Calculated properties

Q: What does HSE12 give for the (100) surface of tetragonal ordered In$_{0.5}$Al$_{0.5}$Se in I4/mcm (4.1 Å thick film)?
A: The computed E$_g$ is 0.60 eV.

Q: What does HSE12s give for the (100) surface of orthorhombic BaRbBr$_3$ in Pmmn (9.8 Å thick film)?
A: The computed E$_g$ is 4.97 eV.

Q: What does optB88-vdW give for the (110) surface of cubic Zn$_2$PdTi in F$\bar{4}$3m (8.6 Å thick film)?
A: The computed E$_g$ is 0.00 eV.

Task: estimate the CAM-B3LYP result for monoclinic HfBaAs$_2$O$_8$ in C2/m.
Answer: computed E$_g$ 9.20 eV

Task: estimate the HSE06 result for the (110) surface of orthorhombic NiCoSi in Pnma (4.4 Å thick film).
Answer: computed E$_g$ 0.00 eV

Q: What does LDA give for a free-standing 2D crystal of monoclinic Zr$_2$HfSTe$_5$ in Cm (2-layer)?
A: The computed E$_g$ is 0.00 eV.

Q: What does PBEsol give for the (010) surface of SrAu2SiSe4 in I222 (15.4 Å film)?
A: The computed E$_g$ is 0.91 eV.

Q: What does HSE06 give for the (110) surface of tetragonal In$_3$HfSc$_2$ in P4/mmm (8.9 Å thick film)?
A: The computed E$_g$ is 0.00 eV.

Task: estimate the HSE06 result for the (110) surface of Fr2KAlCl6 in Fm-3m (15.0 Å film).
Answer: computed E$_g$ 5.25 eV

Q: What does r2SCAN give for the (100) surface of tetragonal AgScTe$_2$ in P$\bar{4}$2$_1$m (13.4 Å thick film)?
A: The computed E$_g$ is 0.72 eV.

Q: What does HISS give for the (110) surface of orthorhombic Al$_2$Fe$_3$B$_2$ in Cmmm (11.4 Å thick film)?
A: The computed E$_g$ is 0.00 eV.

Task: estimate the LDA result for the (001) surface of ZrPdIn2 in Cmcm (13.9 Å film).
Answer: computed E$_g$ 0.00 eV

Q: What does HSEsol give for orthorhombic SnInZr in Cmcm?
A: The computed E$_g$ is 0.00 eV.

Task: estimate the HSE12s+SOC result for the (100) surface of orthorhombic Mo$_3$W$_2$Nb in Cmmm (9.0 Å thick film).
Answer: computed E$_g$ 0.00 eV

Q: What does HSE06 give for the (100) surface of tetragonal GaAg$_2$SrGe in I4mm (6.7 Å thick film)?
A: The computed E$_g$ is 0.00 eV.

Q: What does HSE06 give for the (101) surface of tetragonal Ni$_4$LaGe$_2$ in I4/mcm (10.5 Å thick film)?
A: The computed E$_g$ is 0.00 eV.

Task: estimate the PBEsol result for the (11$\bar{2}$0) surface of trigonal Pd$_2$Co$_3$Fe in P3m1 (6.5 Å thick film).
Answer: computed E$_g$ 0.00 eV

Q: What does HSE06 give for the (001) surface of orthorhombic ZrGe$_3$ in Cmcm (9.6 Å thick film)?
A: The computed E$_g$ is 0.00 eV.

Task: estimate the HISS result for the (10$\bar{1}$0) surface of hexagonal Al$_3$RhLa$_3$Ge$_2$ in P$\bar{6}$2m (18.7 Å thick film).
Answer: computed E$_g$ 0.00 eV

Experiment gives bulk CuGeO3 (Pmma) an optical gap of 3.5 eV (roughly, at an unstated temperature, from the absorption edge).
Q: What does LDA give for a free-standing 2D crystal of monoclinic CuGeO$_3$ in C2/m (1-layer-thick film) (remark: not the ground state)?
A: The computed E$_g$ is 0.71 eV.

Q: What does HSE12s give for a thin (001)-oriented layer of Sn$_2$CuSr (t ≈ 9 Å, outermost Sn atoms replaced with Pb)?
A: The computed E$_g$ is 0.00 eV.

Q: What does r2SCAN give for the (110) surface of SrYAgSSe2 in Cmcm (3.9 Å film)?
A: The computed E$_g$ is 1.58 eV.

Q: What does HSE06 give for the (001) surface of orthorhombic NiTlO$_3$ in Pnma (7.8 Å thick film) (remark: doubtful)?
A: The computed E$_g$ is 0.73 eV.

Task: estimate the HSE06 result for monoclinic Al$_2$Ag$_2$S$_3$O in C2.
Answer: computed E$_g$ 2.99 eV